Within DFT-HSE06, TiNbMoCo (space group Imm2) (remark: doubtful: the cells may be in different spin or electronic states, so their differences needn't come from the stated change) is found to have a formation energy of 0.13 eV per atom.
Al3Ni4 (space group I4/mmm) was studied in DFT-PBEsol, where its formation energy equals -0.41 eV per atom.
Within DFT (LDA), Na2AgPd3Al4 (space group P-4m2) (remark: doubtful: it includes the strain energy of another functional's geometry) is found to have a formation energy of -0.37 eV per atom.
Within DFT-PBEsol, Sc6SnGeTe4 (space group C2/m) is found to have a formation energy of -1.06 eV per atom.
Within DFT-r2SCAN, Li2AlGaSe2Te2 (space group P1) (remark: doubtful: it includes the strain energy of another functional's geometry) is found to have a formation energy of -0.91 eV per atom.
AuS (space group Fm-3m) was studied in r2SCAN+D3(BJ), where its formation energy equals 0.09 eV per atom.
Ta3V4 (space group I4/mmm) was studied in DFT-r2SCAN, where its formation energy equals 0.03 eV per atom.
LaPdZn2Si (space group Imm2) was studied in mBEEF (remark: doubtful: it includes the strain energy of another functional's geometry), where its formation energy equals -0.64 eV per atom.
Zr6Co4Si3Ge3 (space group Amm2) was studied in DFT-PBEsol, where its formation energy equals -0.87 eV per atom.
Within BEEF-vdW, Cu4Ru2NiAl9 (space group P4mm) is found to have a formation energy of -0.35 eV per atom.
Within DFT-PBEsol, Sr2Fe3O5 (space group Cmmm) (ferromagnetic configuration) is found to have a formation energy of -1.79 eV per atom.
Within DFT-r2SCAN, In3BAl2Sb6 (space group Pmm2) is found to have a formation energy of -0.05 eV per atom.
Cu5Zn4Ga (space group P4/mmm) was studied in BEEF-vdW (remark: doubtful: it includes the strain energy of another functional's geometry), where its formation energy equals -0.04 eV per atom.
AuCu2Al (space group F-43m) was studied in PET-OMAD-S (machine-learned potential), where its formation energy equals -0.23 eV per atom.
Within OFR2, BaSbAs (space group P21/m) (remark: doubtful: it includes the strain energy of another functional's geometry) is found to have a formation energy of -0.88 eV per atom.
Mg4Zn2S3Te3 (space group P3m1) was studied in DFT (LDA) (remark: doubtful: it includes the strain energy of another functional's geometry), where its formation energy equals -0.98 eV per atom.
Within DFT-HSE06, RbAgSiCl6 (space group P312) is found to have a formation energy of -1.21 eV per atom.
Within LAK, TaPtSi (space group P-62m) is found to have a formation energy of -0.68 eV per atom.
LiSr2CuO4 (space group P4/mmm) was studied in DFT-r2SCAN, where its formation energy equals -2.18 eV per atom.
Within DFT-HSE06, CsLiZnTe2 (space group I-4m2) (remark: doubtful: it includes the strain energy of another functional's geometry) is found to have a formation energy of -1.02 eV per atom.
Within DFT-PBEsol, AgPtIn3 (space group P2/m) is found to have a formation energy of -0.23 eV per atom.
Cu2HfZr2S8 (space group C2/m) was studied in OFR2 (remark: doubtful: it includes the strain energy of another functional's geometry), where its formation energy equals -1.19 eV per atom.
Within SCAN+rVV10, Fe5Pt3 (space group I4/mmm) (remark: doubtful: it includes the strain energy of another functional's geometry) is found to have a formation energy of -0.34 eV per atom.
FeNi (space group Pm-3m) was studied in vdW-DF-cx, where its formation energy equals 0.11 eV per atom.
CuPdAu2In (space group P3m1) was studied in DFT-HSE06, where its formation energy equals -0.22 eV per atom.
Sc4Sb2Se9 (space group Cm) was studied in r2SCAN+rVV10 (remark: doubtful: it includes the strain energy of another functional's geometry), where its formation energy equals -1.37 eV per atom.
RbMgAuTe2 (space group Cmme) was studied in PET-MAD-S 1.6 (machine-learned potential), where its formation energy equals -0.90 eV per atom.
CsCl-type ScRh was studied in DFT-HSE06 (remark: doubtful: it includes the strain energy of another functional's geometry), where its formation energy equals -1.27 eV per atom. Experiment gives it a formation enthalpy of -189 kJ/mol.
K2PbF2I4 (space group I4/mmm) was studied in SCAN+rVV10 (remark: doubtful: it includes the strain energy of another functional's geometry), where its formation energy equals -1.50 eV per atom.
KTl2TaSe4 (space group I-42m) was studied in DFT-r2SCAN, where its formation energy equals -0.92 eV per atom.
Cu3FePdNi3 (space group P4mm) was studied in DFT-PBEsol, where its formation energy equals 0.02 eV per atom.
Within PET-OMat-S (machine-learned potential), Mg2BeCd3Se6 (space group P3m1) is found to have a formation energy of -0.80 eV per atom.